First-principles data

When SbF3 (Ama2) is measured, the volume is 16.76 Å³/atom (diffraction). Calculations on SbF₃ (space group Ama2, orthorhombic) with PBE+D3 yield an average volume per atom of 16.6 Å³/atom. With r²SCAN+rVV10, we obtain for InCsSe₂ (space group I4̄m2, tetragonal) an average volume per atom of 32.4 Å³/atom. With r2SCAN, we obtain for PbMg(TeO3)2 (space group P-3m1) an average volume per atom of 19.1 Å³/atom. Calculations on InZn₂Ir₂ (space group P3̄m1, trigonal) with r2SCAN yield an average volume per atom of 17.1 Å³/atom. With PBE, we obtain for HfNdN₂ (space group R3̄m, rhombohedral) an average volume per atom of 14.0 Å³/atom. Experiment gives BaCoF4 (Cmc21) a volume of 15.02 Å³/atom (diffraction). With r²SCAN+U, we obtain for BaCoF4 (space group I41/a) an average volume per atom of 16.7 Å³/atom. Calculations on CoBe2Zn2 (space group I4/mmm) with r2SCAN yield an average volume per atom of 10.6 Å³/atom. With r²SCAN+rVV10, we obtain for NbTaS (space group P4/nmm, tetragonal) an average volume per atom of 17.0 Å³/atom. With r2SCAN, we obtain for Ir₃ScC (space group Pm3̄m, cubic) an average volume per atom of 13.9 Å³/atom. Experimentally, CrNaK2F6 (Fm-3m) has a volume of 14.17 Å³/atom (293 K, diffraction). Calculations on CrNaK₂F₆ (space group Fm3̄m, cubic) with PBE yield an average volume per atom of 14.9 Å³/atom. With r²SCAN+rVV10, we obtain for Sr₂RbCl₅ (space group I4/mcm, tetragonal) an average volume per atom of 27.8 Å³/atom. Calculations on Mn4PdZn (space group P4/mmm) with r2SCAN yield an average volume per atom of 14.5 Å³/atom. With r²SCAN+rVV10, we obtain for LiAgAl2Te4 (space group I-4) an average volume per atom of 29.9 Å³/atom. Calculations on Mn₃O₁₀P₂ (space group P1̄, triclinic) with r²SCAN+U yield an average volume per atom of 11.2 Å³/atom. Calculations on CaYMn2O6 (space group Pmn21) with r2SCAN yield an average volume per atom of 10.7 Å³/atom. With r2SCAN, we obtain for dolomite-type BaSnB₂O₆ an average volume per atom of 12.9 Å³/atom.